{"compound": "tetragonal Hf2SrBaO6", "space_group": "P4/mmm", "method": "SCAN", "remark": "doubtful", "hole mass (harmonic mean over directions) [m_e]": 1.258}
{"compound": "Re2SSe3", "system": "sheet, on the lattice of W2SSe3", "method": "LDA", "remark": "doubtful", "work function [eV]": 4.54}
{"compound": "Al2SeS", "space_group": "P-6m2", "system": "on the lattice of Ga2SeS", "method": "PBE+D3(BJ)", "theoretical smallest direct gap [eV]": 2.021}
{"compound": "hexagonal NbZrN2", "space_group": "P-6m2", "method": "PBE", "density of states within about 0.2 eV of the Fermi level [states/eV per atom]": 0.392, "mean Fermi velocity [10⁵ m/s]": 4.161}
{"compound": "rhombohedral GaIn4N3As2", "space_group": "R3m", "system": "at 5 gigapascals", "method": "PBE", "volume [Å³/atom]": 18.7}
{"compound": "orthorhombic Ti3ZrO8", "space_group": "C222", "system": "+1.2% [100]/[010] shear strain", "method": "PBEsol", "remark": "doubtful: the cells may differ in a second way, such as a distortion that only some of them made, so their differences needn't come from the stated change", "hole mass (harmonic mean over directions) [m_e]": 2.579}
{"compound": "cubic Fe4N", "space_group": "Pm-3m", "method": "MACE-MPA-0 (machine-learned potential)", "volume [Å³/atom]": 10.8, "measured": "Fe4N (P-43m): volume = 10.89 Å³/atom (diffraction)"}
{"compound": "trigonal WSSe", "space_group": "P-3m1", "method": "GW (G0W0 from LDA)", "remark": "doubtful", "theoretical band gap [eV]": 1.33, "measured": "WSSe (P3m1): optical gap = 1.89 eV (film, 1 layer, 4 K, reflectance contrast and photoluminescence)"}
{"compound": "AuPSn2O6", "space_group": "Pmm2", "method": "PBE0@PBE", "theoretical smallest direct gap [eV]": 2.307}
{"compound": "cubic PbZrBa2O6", "space_group": "Fm-3m", "method": "PBE", "theoretical smallest direct gap [eV]": 2.048}
{"compound": "alpha-quartz GeO2", "space_group": "P3221", "method": "PBE", "theoretical band gap [eV]": 3.48, "measured": "band gap = 6.6 eV (hexagonal, quartz type)"}
{"compound": "rhombohedral Sb", "space_group": "R-3m", "system": "+2.25% isotropic strain within the (0001) plane", "method": "PBEsol", "lowest optical phonon at the zone centre (negative if imaginary) [cm⁻¹]": 66.64}